Calculated properties

Compound  Symmetry  Theory  Calculated band gap [eV]  observed
delta′-SrSiO$_3$  P2$_1$/c, no. 14  GW (G0W0@r2SCAN)  7.85  -
SrCa2Fe6As6  C2/m  r2SCAN  0.00  -
ScCu$_2$Si  Cmcm, no. 63  r2SCAN  0.00  -
K3Tl3SnO8  R-3m  HSE06  2.30  -
Na$_4$WO$_5$  P$\bar{1}$, no. 2  HSE06  5.04  -
Sc$_4$Bi$_3$Sb  P2/c, no. 13  HSE06  0.00  -
CuGaTeSe  Cc, no. 9  HSE06  1.36  CuGaTeSe (I-42d): band gap 1.4 eV (film, optical transmittance and reflectance)
Ra$_6$Se$_5$S  C2/m, no. 12  r2SCAN+rVV10  2.54  -
Hf$_2$TcIr  Fm$\bar{3}$m, no. 225  r2SCAN  0.00  -
Hf$_7$TiO$_{16}$  P1, no. 1  HSE06  4.75  -
PbCuOsO5  C2/c  r2SCAN  0.00  -
mawbyite (PbFe$_2$(AsO$_4$)$_2$(OH)$_2$)  -  HSE06  3.22  -
C$_{10}$H$_{10}$CoN$_4$O$_4$  P2$_1$/c, no. 14  HSE06  4.46  -
RuSb$_2$Te  Immm, no. 71  HSE06  0.00  RuSb2Te (skutterudite, Im-3): band gap 1.2 eV
Ag$_2$Cr$_3$NbS$_8$  P2/m, no. 10  HSE06  0.86  -
Lu$_3$BiSe$_2$  P$\bar{3}$m1, no. 164  r2SCAN  0.00  -
KAuI2  R-3m  HSE06  4.06  -
rock-salt CaSe  Fm-3m  GW (G0W0@r2SCAN)  4.00  band gap 3.85 eV (NaCl type, single crystal, 2 K, indirect, X conduction band to Γ valence band)
C$_5$H$_6$N$_3$Br  P$\bar{1}$, no. 2  HSE06  3.75  -
Cu3Ru4O12  Im-3  HSE06  0.00  -
SrCuMg(PO$_4$)$_2$  P$\bar{1}$, no. 2  HSE06  4.33  -
C6H7BrN2O3Pb  P21/c  HSE06  3.06  -
Ti5MnIr4  P4/mmm  r2SCAN  0.00  -
CsBePO$_4$  Pnma, no. 62  HSE06  7.12  -
luzonite-type In$_3$GaAs$_4$  P$\bar{4}$3m, no. 215  HSE06  0.58  In3GaAs4 (alloy, F-43m): band gap 0.57 eV (13 K, photoluminescence)
CsPdF$_3$  Pm$\bar{3}$m, no. 221  HSE06  3.63  -
Rb2CaPu3O12  C2  HSE06  2.65  -
Rb3TlCu2F9  P-3m1  HSE06  0.00  -
Rb$_2$HfI$_5$Br  I4mm, no. 107  HSE06  2.92  -
VNi$_4$P$_2$  P4$_2$/mnm, no. 136  r2SCAN  0.00  -
double perovskite Ba$_2$ZnMoO$_6$  -  GW (G0W0@r2SCAN)  3.83  -
C14H14Zr  Cc  HSE06  4.31  -